Calculated properties

With r²SCAN, we obtain for cubic cobalt indium oxide (CoIn2O4) [Fd-3m] a largest on-site spin moment of 2.591 μ_B.
Calculations on Ni substituting for Rh in Nb3Rh [Pm-3n] (1 in 8) with r²SCAN yield a lattice constant a of 5.139 Å, a doped-site bond distance d_avg, averaged over the 12 nearest neighbours of 2.854 Å and a volume change per atom of -0.526 %.
Calculations on Bi4Si3O12 [I-43d] with RS-DDH yield a computed max. energy gap near EF of 6.176 eV and a computed E_LUMO − E_HOMO of 6.176 eV. In the lab, it shows an optical gap of 4.35 eV (single crystal, transmission cut-off wavelength).
Calculations on Pb substituting for Ru in Ba2LaRuO6 [R-3] (1 in 4) with PBEsol (remark: not the ground state) yield a substitutional energy of 1.5 eV.
Calculations on the (001) tetragonal Sc-Ta-Ga compound ScTaGa surface [P4/nmm] (14.9 Å thick layer) with PBEsol yield a workfunction of 3.6 eV.
Calculations on NbWSnS6 [Cm] with r2SCAN+D3(BJ) yield a formation energy per atom of -0.8 eV atom⁻¹.
Calculations on a slab cut parallel to the (311) plane of nickel silicide (NiSi2) (~15 Å thick) with HISS yield a DOS within ~0.2 eV of EF of 0.146 states/eV per atom.
Calculations on the (100) monoclinic Y-Ni-Cu compound Y2Ni2Cu3 surface [C2/m] (4.4 Å thick layer) with r²SCAN yield a DOS within ~0.2 eV of EF of 0.430 states/eV per atom.